| compound | space group | system | measured | theory | calculated E_gap [eV] |
|---|---|---|---|---|---|
| orthorhombic Al8YCa | Cmmm, no. 65 | - | - | PBEsol | 0.00 |
| rhombohedral LaSb5O12 | R-3m, no. 166 | - | - | HSE06@PBE | 4.56 |
| Ta5Mo3 | R32 | - | - | r2SCAN | 0.00 |
| trigonal Al2Ga3In3N8 | P3m1, no. 156 | - | - | LDA | 0.55 |
| tetragonal MgSnO2 | P4mm, no. 99 | under 8 GPa | - | PBE0@PBE | 2.02 |
| rhombohedral Sn2CdMgO6 | R3, no. 146 | biaxial ε∥ = +2%, (0001) plane | - | LDA | 1.44 |
| hexagonal MoW3S8 | P-6m2, no. 187 | - | Mo0.25W0.75S2 (alloy, P63/mmc): optical gap 1.9 eV (1 layer, reflectance contrast at room temperature) | vdW-DF-cx | 0.85 |
| rhombohedral AlGaO3 | R32, no. 155 | (0001) biaxial strain, ε∥ = +1.5%, ε⊥ = 0 | AlGaO3 (alloy, R-3c): band gap 6.45 eV (film, XPS energy-loss onset) | r2SCAN | 4.45 |
| cubic perovskite ZnRbF3 | Pm-3m, no. 221 | biaxial ε∥ = +1%, (111) plane | - | HSE06@PBE | 6.00 |
| cubic ZnAg3 | Pm-3m, no. 221 | fixed Hg3Zn cell | - | PBEsol | 0.00 |
| trigonal TaHf2C3 | P-3m1, no. 164 | - | - | revTPSS | 0.00 |
| tetragonal TaAlBa2O6 | P4/mmm, no. 123 | - | - | HSE06@PBE | 2.81 |
| L12 Ru3Nb | Pm-3m, no. 221 | under 7.5 GPa | Ru3Nb (phase not stated) at ambient pressure: band gap 0 eV (a metal, no gap) | PBEsol | 0.00 |
| trigonal HfZr2N3 | P-3m1, no. 164 | fixed Zr2TiN3 cell | - | r2SCAN | 0.00 |
| Ba3Pb3V4S16 | C2/m | - | - | PBE | 0.93 |
| PdNi3GeSi3 | Pm | +2% biaxial strain in the (100) plane, other dimensions held | - | PBEsol | 0.00 |